First-principles data

Within PBE, ZnSnPAs (Pmm2) (-0.5% uniaxial strain along [010]) (remark: without LO-TO splitting) is found to have a highest optical phonon frequency at Γ of 301 cm-1.

Within GW (G₀W₀@PBE), trigonal KTlI₂ (P-3m1) is found to have a calculated band gap of 4.6 eV.

monoclinic ordered GaP₀.₄As₀.₄Sb₀.₂ (Cm) (-1.5% biaxial strain in the (001) plane) was studied in GFN1-xTB (tight binding), where its total energy per atom referenced to zero strain equals 3.630 meV atom⁻¹ and its average in-plane normal stress (+ tensile, − compressive) equals -1.624 GPa.

Within LAK, hexagonal Rh₅B₄ (P6₃/mmc) (at 2 GPa) is found to have a D(E) averaged from about 0.4 eV below to about 0.4 eV above E_F of 0.303 states/eV per atom.

rhombohedral TiCrO₃ (R3c) was studied in PBE, where its heat of formation equals -2.4 eV per atom.

Within PBEsol, monoclinic ordered Sn₀.₂₅Ge₀.₂₅Si₀.₅O₂ (Pm) is found to have a calculated direct band gap of 2.038 eV.

LiRuIn2 (Fm-3m) was studied in PBEsol, where its mass density equals 8.475 g cm⁻³, its average nearest-neighbor distance ⟨d_NN⟩ equals 2.780 Å, its a equals 6.420 Å and its ⟨d⟩ from the In site to its 8 NNs equals 2.780 Å. As measured, it has a = 6.439 Å (diffraction).

WMoS4 (P-6m2) (+1.5% uniaxial strain along [0001], other dimensions held) was studied in r²SCAN+D3(BJ) (remark: without LO-TO splitting), where its highest optical phonon frequency at Γ equals 473 cm-1.

rhombohedral CdBe₄S₃Se₂ (R3m) was studied in PET-MAD-S 1.6 (machine-learned potential), where its elastic tensor component C44 equals 35.26 GPa, its VRH Poisson's ratio equals 0.263, its longitudinal wave speed c_L in a polycrystal equals 5.909 km s⁻¹, its polycrystalline transverse sound velocity equals 3.350 km s⁻¹ and its elastic Debye temperature θ_D equals 427.2 K.

Within r²SCAN, monoclinic Ti₆CN₅ (P2/m) (+1.5% uniaxial strain along [010]) is found to have a longest center-to-vertex distance in the N coordination polyhedron of 2.163 Å and a mean transverse strain ε_trans of -0.332 %.

tetragonal LaGeGa (I-4m2) was studied in MACE-MPA-0 (machine-learned potential), where its softest optical mode frequency at q = 0 (negative if unstable) equals -30.85 cm-1.

Within PBEsol, orthorhombic HfVO₄ (Cmmm) (+1.6% uniaxial strain along [100]) is found to have a longest center-to-vertex distance in the O coordination polyhedron of 2.088 Å and a mean transverse strain ε_trans of -0.320 %.

Within r²SCAN, monoclinic ordered NiGe₀.₂₅Si₀.₇₅ (P2₁) is found to have a mass density of 6.639 g cm⁻³, an average nearest-neighbor distance ⟨d_NN⟩ of 2.277 Å, an a of 5.125 Å, a b lattice parameter of 5.628 Å, a c-axis length of 6.792 Å and an angle between the a and c axes of the conventional cell of 90.01 degrees.

CuPt-ordered InP₀.₅As₀.₅ (R3m) was studied in PBEsol, where its a equals 4.227 Å, its c-axis length equals 20.73 Å, its mass density equals 5.211 g cm⁻³ and its average nearest-neighbor distance ⟨d_NN⟩ equals 2.568 Å.

Within LDA, cubic TiO₂ (Fm-3m) is found to have a volume of 9 Å³/atom. Experimentally, TiO2 (P42/mnm) has a volume of 10.39 Å³/atom (diffraction).

Within GW (G₀W₀@LDA), trigonal Y₂InN₃ (P-3m1) (at 10 GPa) is found to have a calculated band gap of 2.2 eV.

Within LDA, orthorhombic CuGaAsCl (I2₁2₁2₁) is found to have a volume of 21 Å³/atom.

Within PBEsol, rhombohedral LaInSTe (R3m) is found to have a heat of formation of -1.2 eV per atom.

Within SCAN, Ti3Co3Ge2Si (P-6) (-1% biaxial strain in the (0001) plane) is found to have a calculated band gap of 0.0 eV.

Within WC, hexagonal AlB₂ (P6/mmm) is found to have a volume of 9 Å³/atom.

Within LDA, L10 AuCu (-0.5% biaxial strain in the (001) plane) is found to have a D(E) averaged from about 0.2 eV below to about 0.2 eV above E_F of 0.253 states/eV per atom and an average in-plane normal stress (+ tensile, − compressive) of -0.900 GPa.

Within r²SCAN+D3(BJ), rhombohedral GaAl₆N₇ (R3m) (+3% biaxial strain in the (0001) plane, other dimensions held) is found to have an orientationally averaged effective hole mass (harmonic average) of 0.765 m_e.

Zr3Nb3C4 (P3m1) (at 5 GPa) was studied in PBE, where its calculated band gap equals 0.0 eV.

Within MACE-MPA-0 (machine-learned potential), Pt3RhAl4 (R3) (remark: without LO-TO splitting) is found to have a highest optical phonon frequency at Γ of 320 cm-1.

Within LDA, YInN2 (R-3m) (on the lattice of ScInN2) is found to have a calculated band gap of 2.0 eV.

A 2D form of SbBiSeTe₂ was studied in PBEsol, where its average nearest-neighbor distance ⟨d_NN⟩ equals 2.992 Å, its thickness t measured between outermost atomic centres equals 7.114 Å, its a equals 4.205 Å and its ⟨d⟩ from the Bi site to its 6 NNs equals 3.039 Å.

Within HSE06@PBE, tetragonal KLaSn₂O₆ (P4/mmm) (+6.75% shear strain between [110] and [001]) is found to have a calculated band gap of 3.2 eV.

Within LDA, tetragonal SrNbO₂Te (P4/mmm) is found to have a volume of 19 Å³/atom.

monoclinic LiAg₃Rh₂O₆ (C2/m) was studied in r²SCAN, where its net magnetic moment μ equals 0.2 Bohr magnetons per atom.

tetragonal HfGeSi₄Sb₈ (I-4) was studied in PBEsol, where its mass density equals 6.114 g cm⁻³, its average nearest-neighbor distance ⟨d_NN⟩ equals 2.634 Å, its a equals 9.613 Å, its c-axis length equals 7.862 Å and its average first-shell bond length around the Sb site equals 2.677 Å.

Ga2AlN3 (Cm) (-1.5% biaxial strain in the (100) plane) was studied in PBE, where its orientationally averaged effective hole mass (harmonic average) equals 0.552 m_e, its total energy per atom referenced to zero strain equals 5.683 meV atom⁻¹ and its average in-plane normal stress (+ tensile, − compressive) equals -5.329 GPa.

tetragonal NaCuS (P4/nmm) was studied in r²SCAN, where its calculated direct band gap equals 0.845 eV.